Crystal  Space group  Case  lab value  Method  Average volume per atom [Å³/atom]
tetragonal Ga4AlAs5  I-4  +1% biaxial strain in the (001) plane  -  MACE-MPA-0 (machine-learned potential)  23.8
α-V2O5  Pmmn  -  volume = 12.80 Å³/atom (292 K, diffraction)  HSE06+D3(BJ)  12.5
orthorhombic LaTiNO2  I2_12_12_1  -  -  r2SCAN+rVV10  12.2
monoclinic In2F3  C2/m  -  -  SevenNet-l3i5 (machine-learned potential)  19.6
trigonal Zn3Se2Te  P31m  -  -  N12  24.4
InVO4  Cmcm  at 10 GPa  InVO4 (Cmcm) at ambient pressure: volume = 13.53 Å³/atom (diffraction)  BLYP  13.0
monoclinic La3Cu2Ga4  C2/m  -  -  HSE12  22.5
Zn6CTeCl6  P4/mmm  -  -  PBEsol  18.7
hexagonal ZrWN2  P-6  -  -  rev-vdW-DF2  11.7
trigonal CuGaP2Se6  P-31c  -  -  r2SCAN+D3(BJ)  22.2
rhombohedral SrPdH6  R-3m  -  -  r2SCAN  10.4
NiAs-type IrSn  -  -  volume = 19.05 Å³/atom (diffraction)  LDA  19.0
cubic IrSe2  Pa-3  -  IrSe2 (Pnma): volume = 19.35 Å³/atom (diffraction)  revTPSS  18.3
cubic TiCu4Cd  F-43m  -  -  PBEsol  13.3
monoclinic CoNi2Cu3Al6  Pm  -  -  MACE-MPA-0 (machine-learned potential)  12.4
MgSnSe2  P4/mmm  -  -  SevenNet-0 (machine-learned potential)  25.0